DFT results

Task: estimate the DFT-r2SCAN result for LaZn3As3 (Pnma).
Answer: mean atomic volume 21 Å3/atom
In experiments on it, the volume is 21.41 Å³/atom (296 K, diffraction).

Task: estimate the DFT (LDA) result for Y4Mg3Ir2 (P2/m).
Answer: mean atomic volume 23 Å3/atom

Q: What does DFT-r2SCAN give for Li3MoO4 (Pmmn)?
A: The mean atomic volume is 10 Å3/atom.

Task: estimate the DFT-r2SCAN result for BaZnGeSe4 (Ama2).
Answer: mean atomic volume 29 Å3/atom

Task: estimate the DFT-r2SCAN result for Ba3ZnAl4 (P63mc).
Answer: mean atomic volume 29 Å3/atom

Task: estimate the HSE06+D3 result for ordered Hg0.5Zn0.5Se0.5S0.5 (R3m).
Answer: mean atomic volume 23 Å3/atom

Task: estimate the DFT-r2SCAN result for D03 Fe3Co.
Answer: mean atomic volume 11 Å3/atom

Q: What does r²SCAN+rVV10 give for LiSnF3 (R3m)?
A: The mean atomic volume is 13 Å3/atom.

Task: estimate the DFT-HSE06 result for CdAlON (Pca21).
Answer: mean atomic volume 13 Å3/atom

Task: estimate the DFT-r2SCAN result for Sr3Os2O9 (R-3m).
Answer: mean atomic volume 13 Å3/atom

Task: estimate the DFT-r2SCAN result for CdAlSbTe (Pmm2).
Answer: mean atomic volume 32 Å3/atom

Q: What does r²SCAN+rVV10 give for Bi2Sb2Te3Se3 (R3m)?
A: The mean atomic volume is 31 Å3/atom.